DFT results

1. SrRhCu in C2/m: DFT (r2SCAN) average volume per atom 21.4 Å^3/atom
2. Hf3ZrPd12 in P4/mmm: DFT (r2SCAN) average volume per atom 15.8 Å^3/atom
3. Cs₃Se₆Tb₂Y in C2/m: r2SCAN+rVV10 average volume per atom 32.0 Å^3/atom
4. MnO₄Sn in Cmmm: r2SCAN+U average volume per atom 10.7 Å^3/atom
5. Cl₂FPu in R3m: r2SCAN+rVV10 average volume per atom 22.7 Å^3/atom
6. RbPu2Br5 in I4/mcm: r2SCAN+U average volume per atom 32.5 Å^3/atom
7. AgBr₁₃Mo₆ in P1̄: r2SCAN+U+rVV10 average volume per atom 27.1 Å^3/atom [observed: volume 26.92 Å³/atom (diffraction)]
8. IrLa₆Pd₃ in P2₁/c: DFT (r2SCAN) average volume per atom 30.3 Å^3/atom